cubic Sr₃PBi [No. 221]; PBEsol; atomic volume: 37 Å3/atom
orthorhombic HfWNbN₃ [No. 44]; PBE; atomic volume: 11 Å3/atom
stannite Cu2MnSnS4 [I-42m], +0.75% biaxial strain in the (100) plane; PET-OMat-S (machine-learned potential); atomic volume: 21 Å3/atom
hexagonal ordered Cd₀.₅Zn₀.₅S [No. 187]; rev-vdW-DF2; atomic volume: 26 Å3/atom
monoclinic ordered ZnSe₀.₅Te₀.₅ [No. 8]; PET-OMat-S (machine-learned potential); atomic volume: 27 Å3/atom
GaY2H9 [P-3m1]; PET-OMat-S (machine-learned potential); atomic volume: 16 Å3/atom
orthorhombic GaAl₂Sb₃ [No. 44]; PBE; atomic volume: 30 Å3/atom
wurtzite HgSe [P63mc]; Stillinger-Weber (force field); atomic volume: 28 Å3/atom; vs experiment: HgSe (F-43m): volume 28.15 Å³/atom (diffraction)